| Formula | Symmetry | System | Method | Remark | net spin moment [μ_B/atom] | expt. |
|---|---|---|---|---|---|---|
| K2NiBr4 | I4/mmm | - | HSE06 | - | 0.29 | - |
| cubic VKCs2Cl6 | Fm-3m | - | PBEsol | - | 0.20 | - |
| tetragonal Pt6MoNb | P4/mmm | - | MVS | - | 0.40 | - |
| trigonal FeCo | P-3m1 | - | LDA | - | 2.11 | FeCo (CuZn type, Pm-3m): saturation moment per atom 2.35 μB (0 K, ordered state) |
| SmGd2AlN | P4/mmm | - | PBEsol | - | 4.02 | - |
| CrNi3 | Pmmm | - | r2SCAN | doubtful: it relaxed to a cell whose proportions differ from the given one's by over 8% | 0.58 | - |
| cubic Co4RuNb | F-43m | - | PBEsol | - | 0.96 | - |
| monoclinic Tb3TlRb2S6 | C2/m | P = 1 GPa | PBEsol | - | 1.50 | - |
| rhombohedral CoRu3Sc2 | R-3m | -1% uniaxial deformation along [0001] | PBEsol | - | 0.09 | - |
| GdSF | P4/nmm | - | TASK | - | 2.33 | - |
| inverse Heusler CoFe2Si | F-43m | +1% (001) biaxial strain | PBEsol | - | 1.22 | unstrained CoFe2Si (F-43m): saturation moment per atom 1.22 μB (polycrystal, 5 K, SQUID magnetometry at 5 T) |
| tetragonal AlPdFe2C | P4/mmm | - | PBEsol | - | 0.51 | - |
| tetragonal Pd3MnLa2P4 | P-4m2 | - | PBEsol | not the ground state | 0.34 | - |
| SrIr2O6 | P-31m | +0.75% uniaxial strain along [0001] | HSE06 | - | 0.44 | - |
| Ir12Co2Ni | I4/m | - | PBEsol | - | 0.22 | - |
| tetragonal AuRuMn2Sb2 | P-4m2 | +2% uniaxial deformation along [110] | rMS-RPBEl | - | 1.29 | - |
| GdMnRuPb2 | I-4m2 | - | SOGGA11 | - | 0.77 | - |
| rhombohedral TaCrNi2O6 | R3 | - | AM05 | - | 0.30 | - |
| Ce2HfN2S2 | I4/mmm | - | HSE06 | - | 0.29 | - |
| orthorhombic CrTlO2Cl2 | Pmm2 | ferromagnetic (001) planes stacked antiferromagnetically | PBE0 | - | 0.00 | - |
| L10 CoPt | P4/mmm | +1.5% biaxial strain in the (001) plane | OFR2 | - | 1.15 | unstrained CoPt (P4/mmm): net moment 1.2 μB/atom |
| Ru13Ir3 | P4/mmm | - | PBEsol | - | 0.52 | - |
| tetragonal Pd3CoSr2Ge4 | P-4m2 | - | MS-PBEl | - | 0.12 | - |
| trigonal FeCaTeO6 | P312 | ferromagnetic alignment | PBEsol+SOC | - | 0.22 | - |
| rhombohedral NdRbS2 | R-3m | sheared by +1.5% between the [0001] and [11-20] axes | PBEsol | - | 0.75 | - |
| rhombohedral Rh3PtCo4 | R3m | P = 5 GPa | PBEsol | - | 0.94 | - |
| Rb2VBr5 | I4mm | -1.6% uniaxial strain along [001] | PBEsol+SOC | - | 0.25 | - |
| rhombohedral CrLa2MgO6 | R-3 | +1.6% (0001) biaxial strain | revTPSS | - | 0.20 | - |
| rhombohedral TlFeO3 | R-3 | sheared by +0.75% between the [1-100] and [11-20] axes | HSE06 | - | 0.01 | - |
| tetragonal Ni2Pt2Co3Fe | P-4m2 | P = 4 GPa | TM | - | 1.29 | - |
| tetragonal Ti5Co4Nb | P4/mmm | P = 6 GPa | r2SCAN | doubtful | 0.33 | - |
| monoclinic TiTa2O6 | C2/m | C2/m site ordering, fraction of unlike pairs = 33% | r2SCAN | - | 0.11 | - |